Formula  Symmetry  Method  Cell volume per atom [Å³/atom]  experiment
CsRu$_3$RhAs$_4$ (cesium ruthenium rhodium arsenide)  Pma2, #28  r2SCAN+rVV10  26.6  -
BaGd$_2$O$_4$ (barium gadolinium oxide)  Pnma, #62  r²SCAN  16.1  -
Li4UO5  I4/m  r2SCAN+rVV10  9.8  -
Mg(OH)Br  Pnma  r2SCAN+rVV10  14.7  -
antiperovskite La3AlN  Pm-3m  r2SCAN+rVV10  26.3  -
SmNiGe (samarium nickel germanide)  Pnma, #62  GGA-PBEsol  17.9  -
Ba4NTe2F  P4mm  r2SCAN+rVV10  32.4  -
Co$_2$LuB$_2$C  I4/mmm, #139  r²SCAN  10.4  -
kieserite-type MgSeO4·H2O  C2/c  r²SCAN  10.7  -
zinc-blende BeS  F-43m  HSE06  14.3  -
Rh$_2$NiSb$_3$Te$_3$  Pmn2$_1$, #31  r²SCAN  22.9  -
Cs-Cu-Au compound CsCu$_4$Au$_4$  P4/mmm, #123  GGA-PBE  21.0  -
lead hexafluorozirconate (PbZrF$_6$)  Cmme, #67  r²SCAN  14.1  -
La-Pt-In compound LaPtIn  P-62m, #189  r²SCAN  24.0  -
rubidium aluminium molybdate (RbAlMo$_2$O$_8$)  P-3m1, #164  r²SCAN  16.7  -
TlBO$_3$  P6$_3$22, #182  r2SCAN+rVV10  11.6  -
LaPtGeSi2  P4/nmm  GGA-PBEsol  18.5  -
cubic perovskite CaKH$_3$  -  r²SCAN  17.7  -
AcHfN2  R-3m  r²SCAN  15.2  -
Heusler CuAuZn2  Fm-3m  GGA-PBE  14.7  volume 14.38 Å³/atom (diffraction)
cubic yttrium oxide fluoride  F-43m, #216  r²SCAN  13.0  YOF (R-3m): volume 13.10 Å³/atom (diffraction)
Gd-Pt compound Gd$_3$Pt  Pnma, #62  r²SCAN  28.9  -
indium oxide iodide (InOI)  Pmmn, #59  r2SCAN+rVV10  24.1  -
matlockite-type samarium oxide chloride  -  r²SCAN  17.9  volume 17.76 Å³/atom (diffraction)
CaYCuBr6  C2  r2SCAN+rVV10  30.7  -
spinel cadmium aluminum oxide  Fd-3m, #227  r²SCAN  10.5  -
Mg-Pd-Pt compound MgPdPt  Pnma, #62  r²SCAN  15.3  -
Ag$_3$TaS$_4$ (silver tantalum sulfide)  I-42m, #121  r2SCAN+rVV10  21.5  -
Li$_2$BeS$_2$ (lithium beryllium sulfide)  P-4m2, #115  r2SCAN+rVV10  14.5  -
Li$_2$PtSi$_3$ (lithium platinum silicide)  P6$_3$/mmc, #194  r²SCAN  14.4  -
lutetium oxide chloride (LuOCl)  P4/nmm, #129  r2SCAN+D4  15.9  -
LiMgHfPd  P4/nmm  r²SCAN  18.9  -